Computed values

According to DFT (PBEsol), hexagonal Ag₃CuPd₆Sr₂ (#187) has a volume per atom of 19 Å³ per atom.

According to DFT (PBEsol), perovskite ScSmO₃ has a volume per atom of 12 Å³ per atom. As measured, it has a volume of 12.70 Å³/atom (diffraction).

According to DFT (r2SCAN), tetragonal Al₂MnTi (#123) has a volume per atom of 15 Å³ per atom.

According to DFT (r2SCAN), Ni2CuSn (Fm-3m) has a volume per atom of 13 Å³ per atom. Experiment gives it a volume of 13.05 Å³/atom (diffraction).